DFT results

PBE predicts that Cu2NbTi in Pmm2, No. 25 (P = 2 GPa) has a longest center-to-vertex distance in the Nb coordination polyhedron of 2.813 Å and a ΔV/V0 of -1.485 %.
rSCAN gives zinc-blende gallium bismuthide (uniaxially strained by +1% along [110], zero transverse strain) a DOS within ~0.2 eV of EF of 0.065 states/eV per atom.
PBE predicts that dhcp aluminum has an a-axis lattice constant of 2.850 Å, a cell parameter along the c axis of 9.404 Å, a density of 2.709 g/cc, a mean NN distance of 2.850 Å, a shortest Al–X distance (X in the first shell) of 2.850 Å and a longest center-to-vertex distance in the Al coordination polyhedron of 2.870 Å. In experiments on Al (Fm-3m), the density is 2707 kg/m³ (293 K, 99.5% pure).
PBE gives Zr2CTe2 in I4/mmm, No. 139 (remark: doubtful: it includes the strain energy of another functional's geometry) a formation energy per atom of -0.56 eV per atom.
PBEsol predicts that rutile ruthenium oxide (P = 3 GPa) has a volume per atom of 10.2 Å^3/atom. In experiments on RuO2 (P42/mnm) at ambient pressure, the volume is 10.46 Å³/atom (diffraction).
PET-OMat-S (machine-learned potential) gives Cr2BiInO6 in R3, No. 146 an elastic stiffness coefficient c44 of 67.15 GPa.
PBE gives C15 TiCo2 in Fd-3m a volume per atom of 12.3 Å^3/atom. Experimentally, it has a volume of 12.55 Å³/atom (diffraction).
PBE predicts that CoB in Cmcm (+2.4% uniaxial strain along [100], other dimensions held) has a mean NN distance of 1.959 Å, a shortest B–X distance (X in the first shell) of 1.838 Å and a longest center-to-vertex distance in the B coordination polyhedron of 2.163 Å.
PBE gives PtMn3 in Pm-3m, No. 221 (remark: not the ground state) an elastic stiffness coefficient c12 of 166.5 GPa, an elastic stiffness coefficient c44 of 217.8 GPa, a largest single-site spin moment (m_max) of 0.764 μ_B, a Hill-averaged Poisson ratio of 0.217, a polycrystalline longitudinal elastic wave velocity vl of 6.240 km/s and a transverse sound velocity vt of the polycrystalline aggregate of 3.751 km/s. As measured, it has an ordered moment of 3 μB (Cu3Au type, for Mn, 77 K, atomically ordered).
PBE+D3(BJ) gives copper metasilicate (CuSiO3) in Pmn21, No. 31 (P = 1 GPa) an a-axis lattice constant of 2.843 Å, a cell parameter along the c axis of 9.516 Å, a density of 3.913 g/cc, a mean NN distance of 1.665 Å, a shortest Cu–X distance (X in the first shell) of 1.803 Å and a longest center-to-vertex distance in the Cu coordination polyhedron of 1.859 Å.
PBEsol gives SnTi2PbO6 in P4/mmm, No. 123 (P = 3 GPa) a ΔV/V0 of -1.488 %.
MACE-MPA-0 (machine-learned potential) gives Pt7HfSi8 in Pm, No. 6 a minimum optical phonon frequency ω_min at the Γ point (imaginary modes negative) of 31.83 cm⁻¹.